DFT results

* ordered CdS$_{0.25}$Se$_{0.75}$ [P-4m2]: r2SCAN+D3(BJ) computed E$_{g}$ (direct) 1.145 eV
* AgInSn [P2/m]: PBEsol mean density of states in a window of roughly ±0.2 eV centred on E$_{F}$ 0.362 states/eV per atom, G$_{H}$ 18.61 GPa, polycrystalline Young's modulus (Hill) 50.81 GPa, Drude plasma energy ħω_p averaged over directions 7.087 eV, (ρλ)_avg over directions 10.88 10⁻¹⁶ Ω m², polycrystalline Poisson's ratio ν (Hill average) 0.365
* ordered ZrS$_{0.5}$Se$_{1.25}$Te$_{0.25}$ [P3m1]: BEEF-vdW computed electronic band gap 0.00 eV
* CaAg2Se4 [I41/a]: PBEsol (remark: without LO-TO splitting) highest Γ-point phonon frequency 248 cm⁻¹
* Ag$_{3}$SO$_{4}$F [P-43m]: rSCAN computed E$_{g}$ (direct) 2.213 eV
* ordered Ga$_{0.5}$Al$_{0.5}$N [P3m1], under 6 GPa pressure: PBEsol hole effective mass m$_{h}$* harmonically averaged over directions 0.705 m₀
* AuAg$_{2}$Li$_{3}$At$_{6}$ [P31m]: N12 enthalpy of formation -0.62 eV per atom
* AlLa$_{2}$Si$_{2}$ [Immm], cell parameters taken from Y$_{2}$AlSi$_{2}$: HSE06 computed electronic band gap 0.00 eV
* VBaO$_{2}$H [P4/mmm]: PBEsol volume 12.1 Å^3/atom
* ZnAuY$_{2}$Si$_{2}$ [P-6m2]: PBEsol mean density of states in a window of roughly ±0.2 eV centred on E$_{F}$ 0.624 states/eV per atom
* ordered Al$_{0.25}$In$_{0.25}$Ga$_{0.5}$As$_{0.75}$Sb$_{0.25}$ [Amm2], biaxial ε$_{∥}$ = +4.5%, (001) plane: PET-MAD-S 1.6 (machine-learned potential) lowest optical phonon frequency at Γ (imaginary shown as negative) 45.32 cm⁻¹
* Ru$_{4}$NiCo [P4/mmm]: PBEsol lowest optical phonon frequency at Γ (imaginary shown as negative) 101.4 cm⁻¹
* zinc silicon nitride [R3m]: SevenNet-l3i5+D3(BJ) (machine-learned potential) G$_{H}$ 85.57 GPa, polycrystalline Young's modulus (Hill) 224.2 GPa, elastic stiffness constant C$_{11}$ 337.8 GPa, elastic stiffness constant C$_{12}$ 133.9 GPa, elastic stiffness constant C$_{13}$ 110.2 GPa, elastic stiffness constant C$_{33}$ 386.2 GPa
* VSi2C3 [P3m1]: HSE06 mean density of states in a window of roughly ±0.2 eV centred on E$_{F}$ 0.087 states/eV per atom, spin polarisation in the vicinity of the Fermi level 99.59 %, elastic stiffness constant C$_{11}$ 270.6 GPa, elastic stiffness constant C$_{12}$ 284.5 GPa, elastic stiffness constant C$_{13}$ 89.53 GPa, elastic stiffness constant C$_{33}$ 466.9 GPa
* AgZnSn [P63mc]: HSE06 mean density of states in a window of roughly ±0.2 eV centred on E$_{F}$ 0.404 states/eV per atom
* Rh$_{2}$Sc$_{3}$Mg$_{3}$ [P-62m]: HSE06 lowest optical phonon frequency at Γ (imaginary shown as negative) 84.49 cm⁻¹
* V3CrB8 [P6/mmm]: r²SCAN volume 7.8 Å^3/atom
* CoGdSi$_{3}$ [Fmm2]: HISS mean density of states in a window of roughly ±0.4 eV centred on E$_{F}$ 0.217 states/eV per atom, spin polarisation in the vicinity of the Fermi level 3.02 %, largest local spin magnetic moment μ$_{spin}$ 7.068 Bohr magnetons
* ordered In$_{0.5}$Ga$_{0.5}$As$_{0.5}$P$_{0.5}$ [P-4m2], uniaxial [001] strain of +0.75%: r2SCAN-L elastic strain energy 0.839 meV per atom, uniaxial stress (tension positive) 0.634 GPa
* Hf5Zr3S4 [Cm]: HSE06 volume 19.6 Å^3/atom
* In$_{3}$Pd$_{2}$ [P-3m1], uniaxial [0001] strain of +2.4%: MACE-MPA-0 (machine-learned potential) elastic strain energy 4.204 meV per atom, uniaxial stress (tension positive) 2.565 GPa
* rhombohedral indium monoselenide, biaxial ε$_{∥}$ = -2%, (0001) plane: rev-vdW-DF2 lowest optical phonon frequency at Γ (imaginary shown as negative) 38.45 cm⁻¹, orientation-averaged phonon thermal conductivity at 300 K 6.706 W m⁻¹ K⁻¹, κ$_{ph}$(300 K) perpendicular to the c axis 9.345 W m⁻¹ K⁻¹, κ$_{L}$,c(300 K) 1.429 W m⁻¹ K⁻¹, κ$_{l}$,avg (300 K, no isotope scattering) 6.832 W m⁻¹ K⁻¹ [expt.: unstrained InSe (R3m): thermal conductivity 0.76 W/(m K) (along c, 295 K, time-domain thermoreflectance); unstrained InSe (γ, R3m): thermal conductivity 0.76 W/(m K) (along c), thermal conductivity 8.5 W/(m K) (in the basal plane)]
* Pt$_{2}$YMg [P4/mmm]: OFR2 volume 18.2 Å^3/atom
* Sc$_{2}$S$_{2}$Te [Immm]: HSE06 computed electronic band gap 1.60 eV
* ordered Zr$_{0.25}$Ti$_{0.75}$S$_{2}$ [R-3m]: PET-OMAD-S (machine-learned potential) (remark: doubtful: the cell and its end members may not have kept one structure) formation energy referenced to the Fd-3m phases of TiS$_{2}$ and ZrS$_{2}$ 10.12 meV per atom
* TiSc$_{2}$N$_{3}$ [I4/mmm]: r²SCAN (remark: without LO-TO splitting) highest Γ-point phonon frequency 626 cm⁻¹
* MgCdSn2O6 [R3]: PBEsol enthalpy of formation -1.81 eV per atom
* dihafnium sulfide [P-3m1]: AM05 mean density of states in a window of roughly ±0.2 eV centred on E$_{F}$ 0.273 states/eV per atom, Fermi-surface average of v$_{F}$ 4.982 10⁵ m/s
* RhIr$_{5}$Si$_{4}$ [C2/m]: PBEsol bulk modulus B 260 GPa
* kesterite Cu2ZnGeS4 [I-4], +3% biaxial strain in the (110) plane, other dimensions held: r²SCAN elastic strain energy 18.94 meV per atom, half-trace of the in-plane stress tensor (compression negative) 5.100 GPa
* Zn$_{2}$CdS$_{2}$Te [P3m1]: HSE06 computed E$_{g}$ (direct) 1.227 eV
* AlGa$_{2}$AsSb$_{2}$ [I-4m2], uniaxially strained by -3% along [110], zero transverse strain: r²SCAN mean density of states in a window of roughly ±0.2 eV centred on E$_{F}$ 0.346 states/eV per atom